Calculated properties

TiMo (Cmmm) / DFT (PBEsol) / N(E) within ~0.2 eV of EF 1.214 states/eV per atom / mean Fermi speed 4.396 10⁵ m/s
Ge1 Mg2 Na2 Se1 (Pmm2, no. 25) / DFT (PBEsol) / calculated bandgap 0.00 eV
iron phosphorus trisulfide (C2/m, no. 12) / LDA+U (remark: not the ground state) / magnetic moment per atom 0.00 Bohr magnetons per atom
WS2 (P63/mmc), +3% uniaxial strain along [11-20] / GW (G₀W₀@PBE) / calculated bandgap 1.32 eV; vs experimental value: unstrained WS2 (P63/mmc): band gap = 1.49 eV (scanning tunnelling spectroscopy)
Al1 Ga1 Mg2 O8 Sc2 (Pm, no. 6), uniaxial strain ∥ [100]: +1.6%, transverse dimensions constant / DFT-LDA / nearest-neighbor distance averaged over all atoms 1.935 Å / shortest bond length from Ga to its first coordination sphere 1.896 Å / longest Ga bond length in the first coordination shell 1.941 Å
sinoite (disilicon dinitride oxide), uniaxial strain ε = +2% along [100] / PET-MAD-S 1.6+D3(BJ) (machine-learned potential) / volume 11.9 Å³ per atom; vs experimental value: unstrained Si2N2O (Cmc21): volume = 11.82 Å³/atom (diffraction)
Cr1 Li1 O1 S1 (P3m1, no. 156) / r2SCAN meta-GGA (remark: not the ground state) / magnetic moment per atom 0.75 Bohr magnetons per atom
HfSi (Fm-3m) / SCAN / calculated bandgap 0.00 eV
Sn4SeS3 (Pm-3m), on the lattice of Pb4SeS3 / DFT (PBEsol) (remark: without LO-TO splitting) / highest optical phonon frequency at Γ 103 1/cm
L10 PtNi, at 16 GPa / DFT (PBEsol) / lowest optical-branch frequency at the BZ center (negative for an imaginary mode) 219.5 1/cm
ordered NiGe0.5Si0.5 (Pmm2, no. 25), biaxially strained by -1% in the (001) plane / DFT (PBEsol) / longest Ni bond length in the first coordination shell 2.682 Å / lattice strain Δd/d0 of the (001) planes 0.647 %
hcp gold / DFT-LDA (remark: doubtful) / N(E) within ~0.2 eV of EF 0.318 states/eV per atom
Mg2 O3 Zn1 (P-3m1, no. 164), uniaxial strain ε = -0.5% along [0001] / GW (G₀W₀@PBE) / calculated min. direct gap 5.186 eV
Ge1 N8 Si1 Sn2 Zn4 (P1, no. 1), biaxially strained by -3% in the (001) plane / PW91 / CBM effective mass 0.17 m0
Ga1 O8 V4 (F-43m, no. 216) / DFT (PBEsol) / volume 9.9 Å³ per atom
cadmoselite (cadmium selenide) / TPSS / lowest optical-branch frequency at the BZ center (negative for an imaginary mode) 35.04 1/cm
LaSi2 (I4/mmm) / r2SCAN meta-GGA (remark: without LO-TO splitting) / highest optical phonon frequency at Γ 520 1/cm
Mo1 N2 Ti1 (P-3m1, no. 164) / revPBE / Debye temperature derived from elastic moduli 823.8 K
Au6 Cd1 Se6 Zr1 (R3, no. 146) / DFT (PBEsol) / bulk modulus B0 17 GPa
Sr3CoIrO6 (R-3c) / CHGNet 0.3.0 (machine-learned potential) / bulk modulus B0 90 GPa
Nb1 O6 Sn1 Sr1 Ti1 (F-43m, no. 216), biaxially strained by +0.75% in the (001) plane / WC / N(E) within ~0.2 eV of EF 0.265 states/eV per atom
Au1 Bi1 Hg2 (F-43m, no. 216), at 6 GPa / DFT-LDA / N(E) within ~0.2 eV of EF 0.464 states/eV per atom / mean Fermi speed 8.243 10⁵ m/s
Hg1 S1 Te2 Zn2 (P3m1, no. 156) / DFT (PBEsol) (remark: without LO-TO splitting) / highest optical phonon frequency at Γ 265 1/cm
ordered Hf0.75Zr0.25O2 (Pmm2, no. 25) / DFT (PBE) (remark: doubtful) / hole eff. mass (directional harmonic avg.) 1.262 m0
F2 H2 In1 Li1 (R3m, no. 160), at 6 GPa / PET-OMAD-S (machine-learned potential) / volume 9.9 Å³ per atom
Ga1 O3 Y1 (C2/m, no. 12) / r2SCAN meta-GGA / CBM effective mass 0.41 m0
Br1 Mo1 P1 (P-6m2, no. 187), at 6 GPa / PBE+D3(BJ) / N(E) within ~0.2 eV of EF 0.777 states/eV per atom
C1 Nb1 Si1 W1 (Pmm2, no. 25) / DFT (PBE) / volume 13.7 Å³ per atom
BaRbFe4As4 (Cmmm) / SevenNet-l3i5 (machine-learned potential) / bulk modulus B0 61 GPa
CdZn2S3 (R3), +2% biaxial strain in the (0001) plane / DFT (PBE) / lattice strain Δd/d0 of the (0001) planes -1.329 %
Li2 O6 Te1 Ti1 (R3, no. 146), constrained to the Li2ZrTeO6 lattice / r2SCAN meta-GGA / nearest-neighbor distance averaged over all atoms 1.950 Å / average Ti-site bond length (6 nearest neighbors) 2.011 Å
1T-HfS2 (P-3m1), +3% biaxial strain in the (0001) plane, other dimensions held / PBE+D3(BJ) (remark: without LO-TO splitting) / highest optical phonon frequency at Γ 315 1/cm; vs experimental value: unstrained HfS2 (P-3m1): highest zone-centre phonon = 336 cm⁻¹ (single crystal, Raman scattering)